epsilon-niobium nitride by HSE06 -> density of states within about 0.2 eV of the Fermi level 0.407 states/eV per atom
CrCoFe6 (space group I4/mmm) by OFR2 (remark: doubtful: it includes the strain energy of another functional's geometry) -> energy of formation 0.02 eV/atom
Cd4ZnSe5 (space group I-4), ε_biax = -1.2% in the (001) plane by Stillinger-Weber (force field) -> energy relative to the unstrained cell 2.329 meV/atom, mean in-plane stress, positive in tension -1.174 GPa
NiAu2 (space group Cmcm) by TM -> energy relative to the I4/mmm order 31.86 meV/atom
ZnN6 (space group C2), -2% biaxial strain in the (001) plane by HSE06 -> lattice constant a 10.94 Å, lattice constant b 5.634 Å, lattice constant c 7.371 Å, density 2.445 g/cm³, mean distance to the nearest neighbour 1.280 Å, shortest distance from N to its first shell of neighbours 1.133 Å
Sc4BiSe3 (space group Pmmm) by r2SCAN -> lattice constant a 3.951 Å, lattice constant b 5.642 Å, lattice constant c 7.960 Å, density 5.855 g/cm³, mean distance to the nearest neighbour 2.755 Å
C2N2Se3 (space group Pnma), pressure: 1 GPa by r2SCAN+D3(BJ) -> lattice constant a 9.748 Å, lattice constant b 13.13 Å, lattice constant c 4.321 Å, density 3.470 g/cm³, mean distance to the nearest neighbour 1.523 Å, shortest distance from Se to its first shell of neighbours 1.831 Å; vs measured: C2N2Se3 (Pnma): a = 10.054, b = 13.332, c = 4.454 Å (125 K, diffraction, on the paper's own axes)
chalcopyrite ZnGeAs2 (space group I-42d), +3% biaxial strain in the (100) plane by r2SCAN -> energy relative to the unstrained cell 13.65 meV/atom, mean in-plane stress, positive in tension 3.110 GPa
Fe4SiGe3 (space group Cm), no spin by WC -> calculated band gap 0.00 eV
AgCuInTe3 (space group Cm) by MACE-MPA-0 (machine-learned potential) -> energy of formation -0.22 eV/atom
LuIn2 (space group P6/mmm) by PBEsol -> volume 23.5 Å³/atom
SrLi2O2 (space group I41/amd) by HSE06 -> volume 13.6 Å³/atom
Sc2W (space group I4/mmm) by LDA -> calculated band gap 0.00 eV
MgHgS2 (space group P3m1) by PBEsol -> calculated smallest direct gap 0.737 eV
Mg2Au10AlGa (space group P-4m2) by r2SCAN -> reflectance at 589 nm 71.93 %, refractive index at 589 nm 1.570, extinction coefficient at 589 nm 3.971, refractive index at 193 nm 1.271, extinction coefficient at 193 nm 1.454
MgHf2Pt4Zn (space group R-3m) by MACE-MPA-0 (machine-learned potential) (remark: without LO-TO splitting) -> top optical phonon 280 cm-1
Cs3SO4F (space group I4/mcm) by SevenNet-0 (machine-learned potential) -> bulk modulus 22 GPa
Ga5Al3P5As3 (space group Pm) by PET-OMat-S (machine-learned potential) -> volume 22.3 Å³/atom
Sr2CaRuO6 (space group I4/m), ε_biax = -2.4% in the (001) plane by HSE12s -> volume 12.9 Å³/atom
Ba2SbTaO6 (space group R-3), pressure: 6 GPa by r2SCAN (remark: doubtful) -> hole mass (harmonic mean over directions) 0.323 m_e
TiMnAu4Zn2 (space group P4/mmm) by PBEsol -> density of states within about 0.2 eV of the Fermi level 0.573 states/eV per atom, spin polarisation near the Fermi level -5.37 %, largest spin moment on one atom 3.781 μB
MnAlB (space group C2/m) by HSE06 -> bulk modulus 205 GPa
Zr7TiSi8 (space group Cm) by PBEsol -> energy of formation -0.99 eV/atom
CdMnSSe (space group Pmm2) by TM (remark: doubtful: it includes the strain energy of another functional's geometry) -> energy of formation -0.51 eV/atom
La4Ir3Ge (space group Pmm2), at 3 GPa by PBEsol -> volume 23.1 Å³/atom
scheelite-type NaO4I (space group I41/a), +0.5% biaxial strain in the (001) plane by HSE06@PBE -> calculated smallest direct gap 3.982 eV
Au2CdSiSe3Te (space group Cm), pressure: 0.5 GPa by PBEsol -> volume 24.7 Å³/atom
MgMnCu4Cd2 (space group P4/mmm) by PBEsol -> energy of formation 0.07 eV/atom
CdGeZn2O4 (space group P2/m) by r2SCAN -> mean distance from the Ge site to its 6 nearest neighbours 2.345 Å
C6H2B2Br2Se4 (space group P-1), on the lattice of C6H2B2Cl2Se4 by rev-vdW-DF2 (remark: doubtful) -> hole mass (harmonic mean over directions) 2.672 m_e
HfTi2Pt (space group Ama2) by r2SCAN+rVV10 -> volume 16.9 Å³/atom
Ti6NbAl5 (space group Cmmm) by SevenNet-l3i5 (machine-learned potential) (remark: doubtful: it relaxed to a cell whose proportions differ from the given one's by over 8%) -> lowest optical phonon at the zone centre (negative if imaginary) -79.09 cm⁻¹